DFT results

Formula	Symmetry	Case	Method	Calculated bandgap energy [eV]	observed
rhombohedral ordered AlP0.5Sb0.5	R3m	-	DFT (PBEsol)	0.36	-
MgO	Fm-3m	-	GW (G₀W₀@PBE)	7.34	band gap 7.6 eV
monoclinic HfSi2N4	Cc	at 4 GPa	DFT (PBEsol)	1.90	-
trigonal TiSi2C3	P3m1	-	HSEsol	1.31	-
trigonal ScGe2SbTe5	P3m1	-	GLLB-SC	0.71	-
hexagonal ordered InTe0.5Se0.5	P-6m2	+1.5% biaxial strain in the (0001) plane	hybrid DFT (HSE06)	0.43	-
tetragonal silver thiogallate	I-42d	on the lattice of AgGaSe2	DFT (PBE)	0.52	unstrained AgGaS2 (I-42d): band gap 2.73 eV
Pb2Sn2SeSTe2	Pm	+0.5% biaxial strain in the (001) plane	LAK	0.65	-